Computed values

NiAs-type scandium monotelluride, (10-10)-plane biaxial strain: -1.5% by SevenNet-0 (machine-learned potential) -> volume 25.4 Å³/atom
Hf2IrMn3 (R-3m, rhombohedral), magnetic configuration: parallel by PBEsol -> volume 14.2 Å³/atom
C24H16 (P2_1, monoclinic), P = 8 GPa by CHGNet 0.3.0+D3(BJ) (machine-learned potential) (remark: doubtful: it relaxed to a cell whose proportions differ from the given one's by over 8%) -> volume 6.9 Å³/atom; vs measured: C24H16 (P21) at ambient pressure: volume 9.31 Å³/atom (293 K, diffraction)
Mn3NbZn8 (P3m1), at 5 GPa by PET-OMat-S (machine-learned potential) -> volume 13.9 Å³/atom
Ag5Au7Sb4O16 (P2) by PBEsol -> volume 14.4 Å³/atom
K2BaIrO5 (Immm), at 2 GPa by CHGNet 0.3.0 (machine-learned potential) -> volume 16.2 Å³/atom
IrGe (Pnma) by r2SCAN -> volume 15.7 Å³/atom; vs measured: volume 15.37 Å³/atom (diffraction)
Al4HfIr5 (P4/mmm, tetragonal), uniaxial strain ∥ [001]: +1.5% by PBEsol -> volume 14.1 Å³/atom
BaInZn (P-6m2, hexagonal) by r2SCAN -> volume 31.2 Å³/atom
Zr2SSe3 (P-1) by r²SCAN+D3(BJ) -> volume 25.6 Å³/atom
CdCsN3O6 (R3, rhombohedral) by MACE-MPA-0 (machine-learned potential) -> volume 15.7 Å³/atom; vs measured: volume 14.77 Å³/atom (diffraction)
C4H8Cl2N8Zn (P21/c) by r²SCAN+rVV10 -> volume 11.3 Å³/atom; vs measured: volume 12.12 Å³/atom (293 K, diffraction)
Co8Nb3Pt (P3m1, trigonal), P = 9 GPa by r2SCAN -> volume 12.2 Å³/atom
Al6IrNi4Ru (I4mm, tetragonal) by r2SCAN -> volume 12.3 Å³/atom
Ag2Cd3Sn (C2/m, monoclinic) by r2SCAN -> volume 20.8 Å³/atom
ScBN2 (P3m1) by r2SCAN -> volume 10.2 Å³/atom